First-principles data

Ba5Ti2N6 (P-1)
functional: r2SCAN meta-GGA
volume: 20.1 Å³/atom

Rb2PbO3 (Cmc21, orthorhombic)
functional: r²SCAN+rVV10
volume: 20.0 Å³/atom
experimental value: volume 20.34 Å³/atom (diffraction)